[DFT-LDA] C20H18 (space group C2, #5), (001) plane strained biaxially by +2.4%: computed smallest direct gap = 3.165 eV
[SCAN] BaPbAl4Se4Te4 (space group C222, #21): computed smallest direct gap = 2.300 eV
[r²SCAN] CuGaSeS (space group P-4, #81): computed smallest direct gap = 0.924 eV; vs experimental value: CuGaSeS (I-42d): band gap 2.08 eV (experimental value quoted from Samanta)
[r2SCAN+D3(BJ)] SeS (space group P1, #1) (remark: doubtful: it relaxed to a cell whose proportions differ from the given one's by over 8%): computed smallest direct gap = 1.907 eV
[HSE] CdInAlSe4 (space group I-4, #82): computed smallest direct gap = 2.375 eV
[optB88-vdW] C12H12S4 (space group P21/c), at 3 GPa: computed smallest direct gap = 1.122 eV
[r²SCAN] Ca4ZnTe4S (space group Immm): computed smallest direct gap = 1.762 eV
[HSE06+D3(BJ)] C15H7Cl2N4O2 (space group P21/c, #14), external pressure of 1 GPa: computed smallest direct gap = 0.770 eV, reciprocal of the direction-averaged inverse hole effective mass = 1.445 m0
[MVS] ordered Cd0.4Zn0.6S0.4Te0.6 (space group R3m, #160): computed smallest direct gap = 1.159 eV
[evGW0@r2SCAN] MgSiCl6 (space group R-3): computed smallest direct gap = 6.166 eV
[GW (G0W0@HSE06)] I2Br (space group C2, #5), uniaxial strain ε = +0.5% along [100] (remark: doubtful: the step to a band edge, which was taken from another method's bands, may not hold here): computed smallest direct gap = 3.194 eV
[rVV10] C10H4N2S2 (space group P21/c, #14), (010) plane strained biaxially by +3%: computed smallest direct gap = 1.835 eV
[HSE06+D3] SbSe2 (space group C2/m), on the lattice of AsSe2 (remark: doubtful: the cell's symmetry or starting geometry may have kept it from a lower structure): computed smallest direct gap = 1.495 eV
[M06-SX] NiAs-type MgTe (space group P63/mmc), +3% biaxial strain in the (0001) plane: computed smallest direct gap = 2.365 eV, reciprocal of the direction-averaged inverse hole effective mass = 0.295 m0, strain energy = 15.28 meV/atom, average in-plane stress (σ_xx + σ_yy)/2 (tensile > 0) = 3.028 GPa; vs experimental value: unstrained MgTe (F-43m): band gap 3.5 eV (quoted in the Experimental column of Table 1)
[HSE] Cs2NaSbO4 (space group I-4, #82), external pressure of 1 GPa: computed smallest direct gap = 4.582 eV
[r2SCAN0] CdZnGeSe4 (space group I-4, #82), (001) plane strained biaxially by -1.5%: computed smallest direct gap = 2.753 eV
[DD-RSH-CAM] K2SF2Cl4 (space group I4/mmm, #139), lattice parameters set to K2SeF2Cl4 values: computed smallest direct gap = 4.611 eV
[HSE] HgZrF6 (space group P-31c, #163): computed smallest direct gap = 5.861 eV
[GFN1-xTB (tight binding)] B2PAs (space group P3m1, #156): computed smallest direct gap = 2.571 eV
[rVV10] C2H9N4O4P (space group Cc, #9) (remark: doubtful: the cell isn't fully relaxed): computed smallest direct gap = 4.786 eV
[GLLB-SC] CdPb4Te2Se3 (space group Cm, #8): computed smallest direct gap = 1.410 eV
[DD-r2SCANH] BaIn2O4 (space group R-3m, #166): computed smallest direct gap = 3.419 eV; vs experimental value: BaIn2O4 (monoclinic, P21/c): band gap 2.8 eV (powder, diffuse reflectance)
[HSE] Ba2MgAs2 (space group Cmc21, #36): computed smallest direct gap = 1.532 eV
[rev-vdW-DF2] PdPtGe2S6 (space group Cm, #8), lattice parameters set to PdPtSi2S6 values: computed smallest direct gap = 1.067 eV